crystal & symmetry & case & functional & remark & result & experiment \\
\hline
monoclinic WNbGeSi3 & Pm & neutral missing W atom (v_W) (next to 4 Ge and 6 Si), 24-atom simulation cell & r2SCAN+SOC & - & average DOS within approximately ±0.4 eV of the Fermi level 0.369 states/eV per atom & - \\
trigonal AlGaN2 & P3m1 & (11-20) facet, film thickness 4.8 Å & DFT-LDA & doubtful: it includes the strain energy of another functional's geometry & surface energy per unit area 2.32 J/m2 & - \\
1T-hafnium diselenide & P-3m1 & isolated sheet, 2-layer stack & PBE+D3(BJ) & - & E_vac − E_VBM 5.45 eV & - \\
Bi2ScSbS3Te3 & Cm & - & HSE & doubtful: it includes the strain energy of another functional's geometry & formation energy referenced to the Cm phases of Bi2Sb2S3Te3 and Bi2Sc2S3Te3 -24.49 meV/atom & - \\
Co2NiSi6 & P-3m1 & - & r²SCAN & - & average DOS within approximately ±0.2 eV of the Fermi level 0.213 states/eV per atom & - \\
rhombohedral indium monoselenide & R3m & - & MACE-MPA-0+D3(BJ) (machine-learned potential) & - & V/N 30.2 Å³ per atom & - \\
trigonal CdSiS3 & P3m1 & isolated sheet, 1L & PBE+D3(BJ) & - & computed electronic band gap 0.00 eV & - \\
trigonal Mn2SrAs2 & P-3m1 & P on the As site (P_As), substituted fraction x = 1/12 & GGA-PBEsol & not the ground state & average DOS within approximately ±0.4 eV of the Fermi level 0.776 states/eV per atom; near-EF spin polarization -4.51 %; net magnetic moment of the simulation cell (spin only) 27.43 μ_B; maximum local spin moment 2.415 μ_B & - \\
orthorhombic Zn4MgO5 & Imm2 & Fe on the Zn site (Fe_Zn) (site 2 of 2), x_Fe = 12.5% & GGA-PBEsol & doubtful: the moment doesn't fit the electron count, so bands are partly filled on this k-mesh & net magnetic moment of the simulation cell (spin only) 4.282 μ_B; maximum local spin moment 3.587 μ_B & - \\
trigonal Zr3WS2Se6 & P3m1 & - & GFN1-xTB (tight binding) & doubtful: it relaxed to a cell whose proportions differ from the given one's by over 8% & average DOS within approximately ±0.4 eV of the Fermi level 0.393 states/eV per atom & - \\
monoclinic NbTaY6O14 & C2/m & - & MACE-MPA-0+D3(BJ) (machine-learned potential) & - & compression modulus 165 GPa & - \\
orthorhombic Ge2SeS & Pmc21 & isolated sheet, 2-layer stack & HSE06@PBE & - & computed electronic band gap 1.68 eV & bulk Ge2SeS (alloy, Pnma): band gap 1.28 eV (optical absorption) \\
orthorhombic cesium lead bromide & - & (010) facet, film thickness 4.5 Å & PBE+D3 & doubtful: it includes the strain energy of another functional's geometry & surface energy per unit area 0.22 J/m2 & - \\
triclinic GaAlO3 & P-1 & - & GGA-PBE & - & a 2.951 Å; lattice constant b 5.629 Å; lattice parameter c 6.283 Å & - \\
ZrGa2-type Al2Ti & - & - & MACE-MPA-0 (machine-learned potential) & - & V/N 15.8 Å³ per atom & volume 16.09 Å³/atom (diffraction) \\
cubic NbTiSrBaO6 & F-43m & - & GGA-PBEsol & - & formation energy per atom -3.10 eV/atom & - \\
cubic ZrHO & F-43m & - & GGA-PBEsol & doubtful & average DOS within approximately ±0.4 eV of the Fermi level 0.695 states/eV per atom & - \\
alpha-copper indium diselenide & - & (110) facet, film thickness 8.2 Å & PET-OMat-S (machine-learned potential) & - & surface energy per unit area 0.32 J/m2 & - \\
trigonal AlScN2 & P3m1 & O on the N site (O_N) (site 2 of 6), substituted fraction x = 1/18 & DFT-LDA & doubtful & net magnetic moment of the simulation cell (spin only) 0.212 μ_B; maximum local spin moment 0.043 μ_B & - \\
rhombohedral Hg2AsI & R3m & - & GGA-PBEsol & - & formation energy per atom -0.13 eV/atom & - \\
rhombohedral Al2InSc2N5 & R3m & O on the N site (O_N) (site 1 of 5), x_O = 20% & DFT-LDA & - & computed widest gap in the density of states around EF 1.344 eV; computed E_LUMO − E_HOMO 0.000 eV & - \\
iron monosilicide & - & (10-10)-oriented film, ~7 Å thick & vdW-DF-cx & doubtful & work function Φ 4.76 eV & - \\
hexagonal gallium nitride & - & neutral native N interstitial (N_i), 36-atom host supercell, Ga-rich regime & WC & doubtful: it includes the strain energy of another functional's geometry & ΔEf 6.02 eV & - \\
rhombohedral Ba2OS & R-3m & (11-20) facet, film thickness 6.2 Å & PBE+D3(BJ) & - & surface energy per unit area 0.95 J/m2 & - \\